Computed values

zinc-blende CdS (F-43m), +1.5% shear strain between [110] and [001]
functional: DFT (PBEsol)
remark: without LO-TO splitting
highest Γ-point phonon frequency: 233 cm^-1
experimental value: CdS (F-43m): highest zone-centre phonon = 246 cm⁻¹ (film, 4.1 nm, 100 K, in situ resonant Raman)

tetragonal HgBe$_4$S$_5$ (I$\bar{4}$m2), under uniaxial strain of -3% in the [110] direction
functional: GAM
average high-frequency dielectric constant: 5.706
mean long-wavelength refractive index: 2.389